ZrTiPt2Si2 (Pmn21); PBE; computed band gap 0.00 eV
HfIrSi2 (Pmn21); PBEsol; average DOS within approximately ±0.2 eV of the Fermi level 0.396 states/eV per atom
FeScO3 (R32), neutral O vacancy (next to 2 Fe), 40-atom cell; PBEsol0; computed E_gap (HOMO-LUMO) 2.405 eV; total magnetic moment per cell 0.000 Bohr magnetons; largest local spin magnetic moment μ_spin 3.940 Bohr magnetons
1T-tantalum disulphide; PBE+D3(BJ); enthalpy of formation -1.17 eV per atom; vs expt.: TaS2 (P63/mmc): formation enthalpy -354 kJ/mol (powder, Kubaschewski's thermochemical tables)
Ga2AlSb3 (Imm2), (010) surface, 19.5 Å film; HSE06@PBE; electron affinity 3.81 eV
AlB2-type lutetium diboride, (11-20)-oriented surface, 9.6 Å slab; rev-vdW-DF2; work function Φ 3.66 eV
Co3Ni3Pt2 (P-4m2, no. 115), with +0.8% equibiaxial strain applied parallel to (001); LDA; length of lattice vector a 3.598 Å; c-axis length 7.059 Å
CdHgS3Zn (P3m1, no. 156), (11-20)-oriented surface, 4.0 Å slab; PBEsol; average distance from each atom to its closest neighbor 2.352 Å; slab thickness d between the centres of the outermost atoms 2.591 Å; shortest interatomic distance d_min 2.243 Å
Cu4Si2Zr3 (P-62m, no. 189); revTPSS; average DOS within approximately ±0.4 eV of the Fermi level 0.414 states/eV per atom
NiPtZr2 (Amm2, no. 38), (010)-oriented surface, 8.4 Å slab; PBEsol; average distance from each atom to its closest neighbor 2.638 Å; slab thickness d between the centres of the outermost atoms 6.695 Å; shortest interatomic distance d_min 2.565 Å
beta-trisilicon tetranitride, (0001)-oriented surface, 7.3 Å slab; HSEsol; VBM depth below vacuum 6.69 eV
C1b AuMnSb, point defect Ti(Mn), 1 of 8 replaced; PET-OMat-S (machine-learned potential) (remark: not the ground state); ΔE_sub -0.22 eV
CNTiZr (P4/mmm, no. 123), (110)-oriented surface, 6.7 Å slab; r2SCAN+rVV10; average DOS within approximately ±0.2 eV of the Fermi level 0.288 states/eV per atom
GST-124, isolated sheet; PBEsol (remark: doubtful); electron affinity 4.94 eV
MoWO6 (P4mm), neutral O vacancy (next to 1 W), 32-atom cell, from the pure elements; PBE (remark: doubtful: it includes the strain energy of another functional's geometry); E_form 2.99 eV
GeHfO3, isolated sheet; MS2; VBM depth below vacuum 6.02 eV